{"formula": "tetragonal Sr₂ZrSnO₆", "sg": "I4/m, No. 87", "xc": "rigid-ion Morse (force field)", "volume [Å³ per atom]": 13.7}
{"formula": "rhombohedral InBP₂", "sg": "R3m, No. 160", "case": "biaxially strained by -2.4% in the (0001) plane", "xc": "DFT (LDA)", "volume [Å³ per atom]": 17.0}
{"formula": "trigonal CdZnSe₂", "sg": "P3m1, No. 156", "case": "biaxially strained by +1% in the (0001) plane", "xc": "PET-MAD-S 1.6 (machine-learned potential)", "volume [Å³ per atom]": 26.0}
{"formula": "monoclinic YSc₂AlN₄", "sg": "P2/m, No. 10", "xc": "PET-MAD-S 1.6+D3(BJ) (machine-learned potential)", "volume [Å³ per atom]": 11.4}
{"formula": "monoclinic Mg₃Al₂N₄", "sg": "C2/c, No. 15", "case": "biaxially strained by +3% in the (100) plane", "xc": "DFT-PBE", "volume [Å³ per atom]": 11.4}
{"formula": "CdZn2S2Se", "sg": "P3m1", "case": "+2.4% biaxial strain in the (0001) plane", "xc": "MACE-MPA-0+D3(BJ) (machine-learned potential)", "volume [Å³ per atom]": 22.9}
{"formula": "monoclinic niobium dioxide", "sg": "C2/m, No. 12", "case": "-1.5% uniaxial strain parallel to [001]", "xc": "DFT-PBE", "volume [Å³ per atom]": 13.7, "lab value": "unstrained NbO2 (I41/a): volume = 11.69 Å³/atom (diffraction)"}
{"formula": "tetragonal YGaAl₂N₄", "sg": "P4̄2m, No. 111", "xc": "DFT-PBE", "volume [Å³ per atom]": 12.7}
{"formula": "cubic perovskite strontium ferrate(IV)", "case": "ferromagnetic", "xc": "DFT-PBE", "volume [Å³ per atom]": 11.5}
{"formula": "ScRe5Sn2C2", "sg": "I4/mmm", "xc": "PET-OMat-S (machine-learned potential)", "volume [Å³ per atom]": 14.8}
{"formula": "monoclinic TaNb₂PO₁₀", "sg": "Pm, No. 6", "xc": "PET-OMat-S (machine-learned potential)", "volume [Å³ per atom]": 15.8}
{"formula": "ScAlN2", "sg": "R-3m", "xc": "DFT-PBEsol", "volume [Å³ per atom]": 9.8}
{"formula": "trigonal WMoN₂", "sg": "P3̄m1, No. 164", "case": "biaxially strained by -1% in the (0001) plane", "xc": "DFT-PBEsol", "volume [Å³ per atom]": 9.8}
{"formula": "gamma-Cu₅Zn₈", "xc": "PET-OMat-S (machine-learned potential)", "volume [Å³ per atom]": 13.4, "lab value": "volume = 13.46 Å³/atom (diffraction)"}
{"formula": "rhombohedral Ir₄Cd", "sg": "R3̄m, No. 166", "case": "biaxially strained by -1.5% in the (0001) plane", "xc": "PET-OMat-S (machine-learned potential)", "volume [Å³ per atom]": 15.1}
{"formula": "tetragonal Ba₂ZrTiO₆", "sg": "P4mm, No. 99", "case": "+1% uniaxial strain parallel to [100]", "xc": "rigid-ion Morse (force field)", "volume [Å³ per atom]": 13.8}
{"formula": "BaMg2Bi2", "sg": "P-3m1", "case": "+1.5% biaxial strain in the (0001) plane", "xc": "r²SCAN+rVV10", "volume [Å³ per atom]": 34.6, "lab value": "unstrained BaMg2Bi2 (P-3m1): volume = 33.63 Å³/atom (diffraction)"}
{"formula": "KZn2Al2", "sg": "I4/mmm", "xc": "DFT (LDA)", "volume [Å³ per atom]": 20.6}
{"formula": "hexagonal AlB₃Sb₄", "sg": "P6̄m2, No. 187", "xc": "PBE+D3(BJ)", "volume [Å³ per atom]": 21.2}
{"formula": "orthorhombic MgMn₂Se₃", "sg": "Cmcm, No. 63", "case": "biaxially strained by +3% in the (001) plane", "xc": "PET-OMat-S (machine-learned potential)", "volume [Å³ per atom]": 21.4}
{"formula": "tetragonal HfTiS₄", "sg": "I4̄m2, No. 119", "case": "biaxially strained by +1% in the (100) plane", "xc": "PET-OMat-S (machine-learned potential)", "volume [Å³ per atom]": 22.7}
{"formula": "4H-zinc sulphide", "xc": "Stillinger-Weber (force field)", "volume [Å³ per atom]": 19.8, "lab value": "volume = 19.81 Å³/atom (4-layer polytype, diffraction)"}
{"formula": "monoclinic Hf₃SiSe₈", "sg": "C2/m, No. 12", "xc": "PET-MAD-S 1.6 (machine-learned potential)", "volume [Å³ per atom]": 24.1}
{"formula": "orthorhombic GeSi₂O₆", "sg": "C222, No. 21", "case": "-1.5% uniaxial strain parallel to [001]", "xc": "rigid-ion Morse (force field)", "volume [Å³ per atom]": 14.8}